{"formula": "Al2Pt", "sg": "I4/mmm", "case": "ε_biax = -1% in the (001) plane", "xc": "DFT (PBE)", "volume [Å³ per atom]": 15, "observed": "unstrained Al2Pt (Fm-3m): volume 17.20 Å³/atom (diffraction)"}
{"formula": "ClY", "sg": "Pm-3m", "xc": "r2SCAN+D3(BJ)", "density [g/cm³]": 5.110, "mean distance to the nearest neighbour [Å]": 2.972, "lattice constant a [Å]": 3.432, "shortest distance from Y to another atom [Å]": 2.972}
{"formula": "PtSe10Sn4", "sg": "P-3m1", "case": "+1% [11-20] uniaxial strain", "xc": "r2SCAN+rVV10", "volume [Å³ per atom]": 25}
{"formula": "LiSrVF6", "sg": "P-31c", "xc": "r2SCAN meta-GGA", "magnetic moment [μB per atom]": 0.2}
{"formula": "trigonal Te", "case": "(10-10) in-plane biaxial strain of +1.5%, no out-of-plane cell relaxation", "xc": "PBEsol+D3", "remark": "without LO-TO splitting", "highest zone-center phonon [cm⁻¹]": 120, "observed": "unstrained Te (P3221): highest zone-centre phonon 141 cm⁻¹ (Raman at room temperature)"}
{"formula": "FeSe", "sg": "P4/nmm", "case": "+1.5% [110] uniaxial strain", "xc": "DFT (PBE)", "remark": "doubtful", "density of states within about 0.2 eV of the Fermi level [states/eV per atom]": 0.738, "mean Fermi velocity [10⁵ m/s]": 2.478}
{"formula": "ordered Sn0.125Si0.875", "sg": "P-4m2", "xc": "GFN1-xTB (tight binding)", "elastic constant C44 [GPa]": 44.80, "Poisson's ratio (Hill average)": 0.295, "Vickers hardness (empirical estimate) [GPa]": 5.831, "longitudinal speed of sound in a polycrystal [km/s]": 6.838, "transverse speed of sound in a polycrystal [km/s]": 3.687, "elastic Debye temperature [K]": 430.6}
{"formula": "21R-CSi", "case": "+1.5% [0001] uniaxial strain", "xc": "DFT (PBEsol)", "hole mass (harmonic mean over directions) [m_e]": 0.699, "energy relative to the unstrained cell [meV/atom]": 3.777, "uniaxial stress, positive in tension [GPa]": 7.808, "observed": "unstrained CSi (α, P63mc): hole mass 1 m_e (weighted average)"}
{"formula": "CdHgS2", "sg": "P3m1", "xc": "Stillinger-Weber (force field)", "volume [Å³ per atom]": 25}
{"formula": "Cd2SnGeO6", "sg": "R3", "case": "on the lattice of Zn2SnGeO6", "xc": "B3LYP", "calculated band gap [eV]": 3.4}
{"formula": "andalusite (Al2O5Si)", "case": "+3% [001] uniaxial strain", "xc": "rigid-ion Morse (force field)", "energy relative to the unstrained cell [meV/atom]": 7.412, "uniaxial stress, positive in tension [GPa]": 7.402}
{"formula": "HfIN", "case": "2D slab, under an in-plane biaxial strain of +1%", "xc": "DFT (PBEsol)", "remark": "without LO-TO splitting", "highest zone-center phonon [cm⁻¹]": 651}
{"formula": "ordered In0.5Sc0.5N", "sg": "P3m1", "xc": "r2SCAN meta-GGA", "electron effective mass [electron masses]": 0.22}
{"formula": "O2PbSeZr", "sg": "P4/mmm", "case": "12 GPa", "xc": "DFT (PBEsol)", "volume [Å³ per atom]": 17}
{"formula": "Ba2NdO6Pa", "sg": "Fm-3m", "xc": "DFT (PBEsol)", "formation energy [eV per atom]": -3.3}
{"formula": "AsSSbTe2", "case": "2D slab, under an in-plane biaxial strain of +2%", "xc": "PBE+SOC", "electron affinity [eV]": 4.6}
{"formula": "Ca2TiNbO6", "sg": "P4/mmm", "xc": "SevenNet-l3i5 (machine-learned potential)", "lowest optical phonon at the zone centre (negative if imaginary) [cm⁻¹]": -92.94}
{"formula": "CuPt-ordered GaAlAs2", "sg": "R3m", "case": "-3% uniaxial strain along [1-100]", "xc": "GFN1-xTB (tight binding)", "energy relative to the unstrained cell [meV/atom]": 5.157, "uniaxial stress, positive in tension [GPa]": -2.363}
{"formula": "PtSi2Zr", "sg": "Pmn2_1", "case": "(001) in-plane biaxial strain of +2.4%, no out-of-plane cell relaxation", "xc": "DFT (PBEsol)", "mean distance to the nearest neighbour [Å]": 2.608, "shortest distance from Si to its first shell of neighbours [Å]": 2.553, "longest distance from Si to its first shell of neighbours [Å]": 2.981}
{"formula": "GeNi2", "sg": "P6_3/mmc", "case": "3 GPa", "xc": "PBE+SOC", "calculated band gap [eV]": 0.0}
{"formula": "Pb4S5Sb2Te2", "sg": "R-3m", "case": "-2.4% [1-100] uniaxial strain", "xc": "vdW-DF-cx", "energy relative to the unstrained cell [meV/atom]": 3.156, "uniaxial stress, positive in tension [GPa]": -1.491}
{"formula": "AsGa4", "sg": "P-43m", "case": "lattice fixed to that of Ga4P", "xc": "DFT-LDA", "calculated band gap [eV]": 0.0}
{"formula": "C3Hf2Zr", "sg": "I4/mmm", "xc": "PET-OMat-S (machine-learned potential)", "lowest optical phonon at the zone centre (negative if imaginary) [cm⁻¹]": 124.7}
{"formula": "ordered Sn0.0625Ge0.3125Si0.625", "sg": "P1", "case": "-1.2% [010] uniaxial strain", "xc": "GFN1-xTB (tight binding)", "energy relative to the unstrained cell [meV/atom]": 1.137, "uniaxial stress, positive in tension [GPa]": -1.310}
{"formula": "AgCl", "case": "2D slab", "xc": "HSE06 hybrid DFT", "electron affinity [eV]": 4.5}
{"formula": "GaIn2O6Sc", "sg": "P-6m2", "xc": "DFT (PBEsol)", "density [g/cm³]": 6.020, "mean distance to the nearest neighbour [Å]": 2.032, "lattice constant a [Å]": 3.386, "lattice constant c [Å]": 12.23, "mean distance from the Ga site to its 5 nearest neighbours [Å]": 1.950}
{"formula": "CNb2P", "sg": "Pmc2_1", "case": "4.5 GPa", "xc": "r2SCAN+rVV10", "density of states within about 0.2 eV of the Fermi level [states/eV per atom]": 0.510}
{"formula": "BrI5SiTl2", "sg": "I4mm", "xc": "MACE-MPA-0 (machine-learned potential)", "remark": "without LO-TO splitting", "highest zone-center phonon [cm⁻¹]": 284}
{"formula": "AlIn5N6", "sg": "P3m1", "xc": "B3LYP", "calculated band gap [eV]": 1.3}
{"formula": "CdI2-type HfSe2", "case": "ε_biax = -1.5% in the (0001) plane", "xc": "CHGNet 0.3.0+D3(BJ) (machine-learned potential)", "energy relative to the unstrained cell [meV/atom]": 2.188, "mean in-plane stress, positive in tension [GPa]": -0.946}
{"formula": "ordered MnSe0.25Te0.75", "sg": "P4mm", "xc": "rev-vdW-DF2", "calculated smallest direct gap [eV]": 0.565}
{"formula": "H3O9P3Sc2", "sg": "P6_3/m", "case": "ε_biax = +1.2% in the (0001) plane", "xc": "DFT (PBE)", "strain normal to the (0001) plane [%]": -0.243}